DFT results

Calculations on L12 triiron aluminide with vdW-DF (remark: without LO-TO splitting) yield an ω_max(Γ) of 329 cm⁻¹.
Calculations on La4Se3S2O2 (Amm2) with PW91 (remark: without LO-TO splitting) yield an ω_max(Γ) of 396 cm⁻¹.
When unstrained CdTe (F-43m) is measured, the highest zone-centre phonon is 141 cm⁻¹ (Raman scattering). With r2SCAN, we obtain for sphalerite-type cadmium telluride (+1.5% biaxial strain in (001), no Poisson relaxation) (remark: without LO-TO splitting) an ω_max(Γ) of 130 cm⁻¹.
Calculations on NiSi3P4 (I-42m) with MACE-MPA-0 (machine-learned potential) (remark: without LO-TO splitting) yield an ω_max(Γ) of 393 cm⁻¹.
Calculations on Li2VNbO6 (R-3) (on the lattice of Li2TaNbO6) with PET-OMAD-S (machine-learned potential) (remark: doubtful: a control may not isolate what it is meant to, or may not be quite as described; without LO-TO splitting) yield an ω_max(Γ) of 807 cm⁻¹.
Calculations on HgNaBr2 (R-3m) with PET-OMat-S (machine-learned potential) (remark: without LO-TO splitting) yield an ω_max(Γ) of 129 cm⁻¹.
Calculations on Bi3Sb (Pm) with MACE-MPA-0 (machine-learned potential) (remark: without LO-TO splitting) yield an ω_max(Γ) of 127 cm⁻¹.
Calculations on SiSn (Pmma) (-3.6% biaxial strain in the (100) plane) with PET-MAD-S 1.6 (machine-learned potential) (remark: without LO-TO splitting) yield an ω_max(Γ) of 422 cm⁻¹.
Calculations on SnSi3C4 (P3m1) (+2.25% biaxial strain in the (0001) plane) with PBE (remark: without LO-TO splitting) yield an ω_max(Γ) of 856 cm⁻¹.
When unstrained KHF2 (I4/mcm) is measured, the highest zone-centre phonon is 1450 cm⁻¹ (infrared absorption between 90 and 293 K). With PBE, we obtain for tetragonal potassium bifluoride (+0.75% uniaxial strain parallel to [100]) (remark: without LO-TO splitting) an ω_max(Γ) of 1511 cm⁻¹.
With r2SCAN, we obtain for luzonite Ga0.75Al0.25As (P-43m) (at a pressure of 6 GPa) (remark: without LO-TO splitting) an ω_max(Γ) of 394 cm⁻¹.
Calculations on ordered In0.75Ga0.25 (Cmmm) with PBEsol (remark: without LO-TO splitting) yield an ω_max(Γ) of 127 cm⁻¹.